{"formula": "Sc2YN3", "sg": "P21/m, #11", "xc": "HSE", "calculated smallest valence-to-conduction band gap at the same k-point [eV]": 0.984, "harmonic mean of the directional hole effective masses [m0]": 0.356}
{"formula": "Sc2RhZn3", "sg": "R-3m", "xc": "PBEsol+DMFT", "largest long-lived d-shell local moment in the paramagnetic state [Bohr magnetons]": 0.052, "highest instantaneous on-site magnetic moment of the d electrons [Bohr magnetons]": 1.117, "quasi-particle mass in units of the bare band mass": 1.024}
{"formula": "Ag2Cu2InSn", "sg": "I4mm, #107", "xc": "HSE", "electronic density of states near the Fermi level (within about 0.2 eV) [states/eV per atom]": 0.327}
{"formula": "RaSrSe2", "sg": "R-3m", "xc": "r2SCAN+SOC", "harmonic mean of the directional hole effective masses [m0]": 0.465}
{"formula": "MgPbSSe", "sg": "P4/mmm, #123", "case": "on the lattice of MgCdSSe", "xc": "HSE", "calculated electronic band gap [eV]": 0.00}
{"formula": "InGa2AlAsP3", "sg": "Cm", "xc": "GGA-PBEsol", "remark": "doubtful", "direction-averaged optical dielectric constant": 10.78, "n_∞ (orientational average)": 3.283}
{"formula": "Cd2Sn2As2BiSb", "sg": "C2, #5", "case": "+2.4% uniaxial strain along [100]", "xc": "HSE", "V/N [Å³/atom]": 32.5}
{"formula": "Na2TlNbO4", "sg": "I-42m", "xc": "GAM", "compression modulus [GPa]": 37}
{"formula": "LiNbO3-type MgTiO3", "sg": "R3c", "xc": "rigid-ion Morse (force field)", "single-crystal elastic constant C44 [GPa]": 97.93, "Poisson's ratio (Voigt–Reuss–Hill average)": 0.274, "polycrystalline longitudinal elastic wave velocity v_l [km/s]": 9.265, "polycrystalline transverse sound velocity [km/s]": 5.170, "Debye temperature (elastic) [K]": 788.0, "experiment": "MgTiO3 (R-3): Debye temperature = 687 K (from elastic constants, from the density and sound velocities measured by Liebermann); MgTiO3 (ilmenite structure, R-3): longitudinal speed of sound = 8.38 km/s (polycrystal), transverse speed of sound = 4.49 km/s (polycrystal)"}
{"formula": "TiIr2In", "sg": "I4/mmm, #139", "case": "on the lattice of HfIr2In", "xc": "r²SCAN", "electronic density of states near the Fermi level (within about 0.2 eV) [states/eV per atom]": 0.285, "mean carrier speed at the Fermi energy [10⁵ m/s]": 6.871, "Drude plasma energy ħω_p along the c axis [eV]": 7.592, "bulk resistivity × MFP, c direction [10⁻¹⁶ Ω m²]": 6.191}
{"formula": "Nb10ReNi", "sg": "I4/mmm, #139", "xc": "MACE-MPA-0 (machine-learned potential)", "compression modulus [GPa]": 202}
{"formula": "Sc6Sb2PS3", "sg": "C2/m, #12", "xc": "GGA-PBEsol", "compression modulus [GPa]": 89}